Calculated properties

Task: estimate the PET-OMAD-S+D3(BJ) (machine-learned potential) result for trigonal Mg2CdZnTe4 (space group P3m1, no. 156).
Answer: volume 30.9 Å³/atom

Q: What does DFT-PBE give for rhombohedral Mg2SnGeO6 (space group R3, no. 146) ((0001)-plane biaxial strain: -0.5%)?
A: The strain normal to the (0001) plane is 0.303 %.

Q: What does DFT-PBE give for Ru2AsSi (space group Fm-3m)?
A: The density is 9.266 g/cm³, the mean distance to the nearest neighbour is 2.609 Å, the lattice constant a is 6.025 Å and the mean distance from the As site to its 8 nearest neighbours is 2.609 Å.

Task: estimate the PBE+U result for tetragonal GdLaCu4Sn4 (space group P4mm, no. 99).
Answer: magnetic moment 0.71 μB/atom

Q: What does MACE-MPA-0 (machine-learned potential) give for rhombohedral ordered ZnS0.6Se0.4 (space group R3m, no. 160) ((10-10)-plane biaxial strain: +3%)?
A: The volume is 22.4 Å³/atom.

Task: estimate the DFT-PBEsol result for B2 MgAu (space group Pm-3m).
Answer: density of states within about 0.2 eV of the Fermi level 0.281 states/eV per atom, mean Fermi velocity 13.45 10⁵ m/s and melting point 1352 K
As measured, it has a melting point of 1160 °C (thermal analysis).

Task: estimate the MACE-MPA-0 (machine-learned potential) result for Sc2NbVAl4Sb4 (space group C222).
Answer: volume 19.7 Å³/atom

Q: What does PET-MAD-S 1.6 (machine-learned potential) give for orthorhombic GeSi2O6 (space group C222, no. 21) ((001)-plane biaxial strain: -0.5%)?
A: The volume is 14.5 Å³/atom.

Q: What does rev-vdW-DF2 give for orthorhombic In3B5N8 (space group Pmm2, no. 25)?
A: The electron effective mass is 0.25 m_e.

Task: estimate the PET-OMAD-S (machine-learned potential) result for hexagonal Li6CSe (space group P-6m2, no. 187) (at a pressure of 3 GPa).
Answer: volume 12.1 Å³/atom

Q: What does vdW-DF-cx give for orthorhombic CrMoN2 (space group Pmm2, no. 25) ((001)-plane biaxial strain: -0.5%)?
A: The volume is 9.0 Å³/atom.

Task: estimate the DFT-PBE result for orthorhombic ordered In0.5Al0.5As (space group Pmn2_1, no. 31) (fixed GaAlAs2 cell) (remark: doubtful).
Answer: mean electronic relative permittivity 10.75 and long-wavelength refractive index (mean over directions) 3.279

Q: What does DFT-PBEsol give for CrB (space group Cmcm) (+2% uniaxial strain along [010])?
A: The lowest optical phonon at the zone centre (negative if imaginary) is 277.6 cm⁻¹.

Q: What does DFT-PBE give for orthorhombic SrHgPI (space group Pmm2, no. 25) (fixed SrHgPBr cell)?
A: The mean distance to the nearest neighbour is 2.806 Å and the mean distance from the I site to its 6 nearest neighbours is 3.353 Å.

Task: estimate the DFT-PBE result for trigonal Rb2PtC2 (space group P-3m1, no. 164) (fixed K2PtC2 cell) (remark: without LO-TO splitting).
Answer: highest zone-center phonon 1808 cm-1
Experiment gives unstrained Rb2PtC2 (P-3m1) a highest zone-centre phonon of 1833 cm⁻¹ (powder, Raman).

Q: What does DFT-PBEsol give for tetragonal In3GaAl2Sb6 (space group P-4m2, no. 115) ((001)-plane biaxial strain: +1%)?
A: The volume is 32.0 Å³/atom.